| compound | symmetry | case | experiment | functional | remark | result |
|---|---|---|---|---|---|---|
| BClBrI | P21/m | at 1 GPa | - | HSE06+D3 | without LO-TO splitting | highest phonon wavenumber at q = 0 (without LO–TO splitting) 907 1/cm |
| NiCoPd₂Ca₂P₄ | C222, #21 | - | - | WC | - | total magnetic moment per atom 0.10 μ_B/atom |
| RbCsHCl | R3m, #160 | under biaxial strain of +0.8% in the (0001) plane | - | PBEsol | - | energy relative to the unstrained structure 0.253 meV/atom; half-trace of the in-plane stress tensor (compression negative) 0.151 GPa |
| Al₂Ga₃N₄P | R3m, #160 | - | - | r2SCAN | - | heat of formation -0.79 eV atom⁻¹ |
| Zn₈Ni | I4/mmm, #139 | - | - | r2SCAN | without LO-TO splitting | highest phonon wavenumber at q = 0 (without LO–TO splitting) 193 1/cm |
| calcium selenate | Pmn2₁, #31 | - | CaSeO4 (tetragonal, I41/a): density 3.93 g/cm³ | r2SCAN | - | density ρ 3.571 g cm⁻³; nearest-neighbor distance averaged over all atoms 1.749 angstrom; unit cell dimension a 6.928 angstrom; b 4.977 angstrom; lattice constant c 4.938 angstrom; average distance from the Ca site to its 6 nearest neighbors 2.420 angstrom |
| thallium fluoride | P4/nmm, #129 | 0.5 GPa | - | rVV10 | - | frequency of the lowest Γ-point optical mode (negative values denote imaginary frequencies) 39.11 1/cm |
| Ta3WMo2 | P4/mmm | - | - | MS-B86bl | - | heat of formation -0.16 eV atom⁻¹ |
| Al₂TaF₈ | C2/m, #12 | - | - | r2SCAN+rVV10 | - | atomic volume 15.7 Å³ per atom |
| SnGeBi2S5 | R3m | - | - | optB88-vdW | - | atomic volume 26.0 Å³ per atom |
| Al₃In₃P₅As | P3m1, #156 | - | - | PET-OMAD-S (machine-learned potential) | - | heat of formation -0.34 eV atom⁻¹ |
| GaAl5SbAs5 | P3m1 | -4.5% biaxial strain in the (0001) plane, other dimensions held | - | r2SCAN | - | energy relative to the unstrained structure 59.11 meV/atom; half-trace of the in-plane stress tensor (compression negative) -9.670 GPa |
| Au₂ZrMg | P6₃/mmc, #194 | - | - | r2SCAN | - | D(E) averaged from about 0.2 eV below to about 0.2 eV above EF 0.403 states/eV per atom |
| PoAlGaS₄ | I4̄, #82 | - | - | PBEsol | - | heat of formation -0.65 eV atom⁻¹ |
| AlZnTi₄N₂ | P6̄m2, #187 | - | - | PBEsol | - | elastic stiffness c33 278.2 GPa; elastic stiffness c44 116.0 GPa; polycrystalline Poisson's ratio ν (Hill average) 0.213; longitudinal sound velocity vl (polycrystalline) 7.847 km/s; isotropic aggregate VS 4.741 km/s; Debye temperature from elastic constants 667.1 K |
| KB3S5 | P1 | +1.2% uniaxial strain along [010] | - | PBEsol | - | atomic volume 20.5 Å³ per atom |
| CuNaS | F4̄3m, #216 | - | - | mBEEF | - | heat of formation -0.55 eV atom⁻¹ |
| barium hexafluoroplumbate | R3̄, #148 | - | - | PET-MAD-S 1.6 (machine-learned potential) | - | heat of formation -3.00 eV atom⁻¹ |
| Ti₄Nb₃ZrGe₄ | Amm2, #38 | - | - | r2SCAN | - | density ρ 7.034 g cm⁻³; nearest-neighbor distance averaged over all atoms 2.669 angstrom; unit cell dimension a 5.236 angstrom; b 5.235 angstrom; lattice constant c 14.67 angstrom; average distance between Nb and its 5 nearest neighbours 2.712 angstrom |
| CsHgBiBr3Cl3 | P1 | on the lattice of RbHgBiBr3Cl3 | - | HSE06 | - | theoretical smallest direct gap 3.916 eV |
| ordered Al₀.₅In₀.₅GaS₂Se | P1, #1 | - | - | PBEsol | doubtful: it relaxed to a cell whose proportions differ from the given one's by over 8% | average high-frequency dielectric constant 6.723; n∞ (orientational average) 2.593 |
| Cu3AsTe2Se2 | C2 | +3% uniaxial strain along [001] | - | r2SCAN+SOC | - | D(E) averaged from about 0.2 eV below to about 0.2 eV above EF 0.291 states/eV per atom |
| RhAsS | P2₁3, #198 | - | - | r2SCAN | - | atomic volume 16.3 Å³ per atom |
| Al₂ZnW | I4̄m2, #119 | +2% biaxial strain parallel to (001), zero out-of-plane strain | - | SOGGA | - | D(E) averaged from about 0.2 eV below to about 0.2 eV above EF 0.147 states/eV per atom; energy relative to the unstrained structure 13.76 meV/atom; half-trace of the in-plane stress tensor (compression negative) 7.510 GPa |
| Zn₂Cu₂CaB | P4/mmm, #123 | - | - | HSE06 | - | D(E) averaged from about 0.2 eV below to about 0.2 eV above EF 0.215 states/eV per atom; Voigt–Reuss–Hill shear modulus 43.21 GPa; Hill-averaged Young's modulus 110.8 GPa; elastic stiffness c11 194.9 GPa; elastic stiffness c12 22.00 GPa; elastic stiffness c13 46.19 GPa |
| Bi₄MgO₈ | P1̄, #2 | under biaxial strain of -2% in the (001) plane | - | HISS | - | theoretical energy band gap 2.74 eV |
| Rh₄Ta₃Hf | Cm, #8 | +1.6% biaxial strain parallel to (001), zero out-of-plane strain | - | PBEsol | without LO-TO splitting | highest phonon wavenumber at q = 0 (without LO–TO splitting) 197 1/cm |
| Sc₂B | P3̄m1, #164 | with the lattice vectors of Sc₂C | - | optPBE-vdW | - | frequency of the lowest Γ-point optical mode (negative values denote imaginary frequencies) 169.1 1/cm |
| IrRu₅Nb₂ | Amm2, #38 | - | - | HSE06 | - | heat of formation -0.31 eV atom⁻¹ |
| dichromium nitride | P6₃/mmc, #194 | - | - | HSE06 | without LO-TO splitting | highest phonon wavenumber at q = 0 (without LO–TO splitting) 648 1/cm |
| NaZnAsO4 | I-4 | - | - | SevenNet-0 (machine-learned potential) | - | frequency of the lowest Γ-point optical mode (negative values denote imaginary frequencies) 125.7 1/cm |
| hcp titanium | - | uniaxial strain ε = -1.6% along [11̄00] | unstrained Ti (P63/mmc): volume 17.66 Å³/atom (diffraction) | vdW-DF3-opt2 | - | atomic volume 16.8 Å³ per atom |